Calculated properties

PBEsol predicts that Heusler SnCo2Ti (Fm-3m) (under 4.5 GPa) (remark: doubtful: the average over energy may be far from the value at the Fermi level itself, and can even change the other way) has a near-E_F spin polarization of 46.76 %.
rev-vdW-DF2 predicts that SnGeO2 (Cmc21) has a lattice parameter a of 4.700 Å, a unit cell dimension b of 4.900 Å, a unit-cell parameter c of 11.48 Å, a density of 5.613 g cm⁻³ and a mean nearest-neighbour distance of 1.985 Å.
PBE gives In2TeS (P4/mmm) (remark: doubtful) a unit-cell parameter c of 7.855 Å.
r2SCAN gives VMoC (P3m1) (-1% biaxial strain in the (11-20) plane) an electronic DOS in a window of about ±0.2 eV centered on the Fermi energy of 0.460 states/eV per atom, a mean Fermi velocity ⟨v_F⟩ of 4.915 10⁵ m/s, a total energy per atom referenced to zero strain of 4.460 meV per atom and a direction-averaged in-plane stress σ_ip (positive for tension) of -5.977 GPa.
PET-MAD-S 1.6 (machine-learned potential) predicts that In8N7As (Cm) has a bulk modulus of 120 GPa.
AM05 gives GaInNAs (P3m1) a density of states at the Fermi level of 0.326 states/eV per atom and a mean Fermi velocity ⟨v_F⟩ of 3.898 10⁵ m/s.
r2SCAN gives K2TiMoO6 (P4/mmm) (at 5 GPa) an electronic DOS in a window of about ±0.2 eV centered on the Fermi energy of 0.091 states/eV per atom.
r2SCAN gives OsMnSrO4 (I4mm) a net spin moment of 0.76 Bohr magnetons per atom.
PBEsol predicts that LiRuZn2 (Fm-3m) has an atomic volume of 13.1 Å^3/atom.
SevenNet-l3i5 (machine-learned potential) gives LaCuTa2O7 (I-4m2) a bulk modulus of 114 GPa.
LDA predicts that HfW3Mo2N6 (P-3m1) (at 4 GPa) has an atomic volume of 9.9 Å^3/atom.
PBE predicts that Mg4Zn3O7 (Imm2) (+1% biaxial strain in the (010) plane) has a longest O bond length in the first coordination shell of 2.206 Å and a perpendicular strain ε_⊥ along the (010) normal of -0.883 %.
PBEsol gives dimolybdenum nitride (I41/amd) (biaxial ε_∥ = -1.5%, (001) plane) a lattice parameter a of 4.152 Å, a unit-cell parameter c of 8.082 Å, a density of 9.815 g cm⁻³, a mean nearest-neighbour distance of 2.077 Å, a shortest N nearest-neighbour distance of 2.077 Å and a longest N bond length in the first coordination shell of 2.090 Å. In experiments on unstrained Mo2N (I41/amd), a = 4.2, c = 8 Å (diffraction). In experiments on unstrained Mo2N (β, tetragonal, I41/amd), the density is 9.3 g/cm³.
PBEsol gives Hg2BaSi2Se7 (Pc) (+3% biaxial (001) strain at constant perpendicular cell length) a total energy per atom referenced to zero strain of 4.949 meV per atom and a direction-averaged in-plane stress σ_ip (positive for tension) of 0.961 GPa.
PBEsol predicts that Pd2GeSi (P21/m) has a lattice parameter a of 5.627 Å, a unit cell dimension b of 3.496 Å, a unit-cell parameter c of 6.182 Å, a density of 8.563 g cm⁻³, a mean nearest-neighbour distance of 2.450 Å and a cell angle beta (conventional cell) of 90.04 deg.
PET-OMat-S (machine-learned potential) gives NiPdSi2 (Pmn21) (remark: without LO-TO splitting) a highest-frequency Γ mode without LO–TO splitting of 415 cm⁻¹.
GW (G0W0@PBE) predicts that LaTaO4 (P-4m2) has a computed band gap of 3.32 eV.
MACE-MPA-0 (machine-learned potential) predicts that NiPtGe (Amm2) has an atomic volume of 14.1 Å^3/atom.
PBE predicts that a sheet of SnO (+1.5% biaxial strain in its plane) has an E_vac − E_CBM of 2.46 eV.
PBE gives YTaO4 (Cmmm) a density of 6.829 g cm⁻³, a mean nearest-neighbour distance of 2.039 Å, a lattice parameter a of 6.963 Å, a unit cell dimension b of 7.198 Å, a unit-cell parameter c of 3.239 Å and an Y-site bond length averaged over the 6 nearest neighbours of 2.254 Å. In the lab, YTaO4 (phase not stated) shows a density of 7.5 g/cm³ (Nb-activated phosphor).
LDA predicts that aluminum tantalate (Cmmm) has an atomic volume of 10.1 Å^3/atom. When AlTaO4 (C2/m) is measured, the volume is 11.73 Å³/atom (diffraction).
B3LYP predicts that CuGaW2O8 (C2/c) (on the lattice of CuInW2O8) has a computed band gap of 2.06 eV.
GW (G0W0@PBE) predicts that Ge2SbBiS5 (P3m1) has a computed band gap of 0.65 eV.
PBEsol predicts that CoLaO2Se (Pmm2) has a θ_D from elastic constants of 350.9 K.
PET-OMAD-S (machine-learned potential) gives zinc-blende germanium carbide (F-43m) (biaxial ε_∥ = -1.5%, (110) plane) a total energy per atom referenced to zero strain of 7.382 meV per atom and a direction-averaged in-plane stress σ_ip (positive for tension) of -6.813 GPa.
PET-MAD-S 1.6 (machine-learned potential) gives GaIn4N2As3 (R3m) an atomic volume of 21.7 Å^3/atom.
PBE gives BiSe3 (R3m) an electronic DOS in a window of about ±0.2 eV centered on the Fermi energy of 0.700 states/eV per atom and a mean Fermi velocity ⟨v_F⟩ of 6.193 10⁵ m/s.
r2SCAN0 predicts that cubic perovskite thallium cadmium chloride has a computed band gap of 4.42 eV.
GFN1-xTB (tight binding) gives Mo2S3Se (P-3m1) (remark: doubtful: it relaxed to a cell whose proportions differ from the given one's by over 8%) an atomic volume of 18.5 Å^3/atom.
PBE gives Co2SrO3 (Cmmm) (biaxial ε_∥ = +0.8%, (010) plane) a net spin moment of 0.57 Bohr magnetons per atom.
LDA predicts that Hf4Ta3 (Imm2) (at 6 GPa) has an atomic volume of 18.5 Å^3/atom.
WC predicts that ferrous chloride (C2/m) (uniaxial strain ∥ [010]: +0.5%) (remark: not the ground state; doubtful) has an electronic DOS in a window of about ±0.4 eV centered on the Fermi energy of 0.910 states/eV per atom.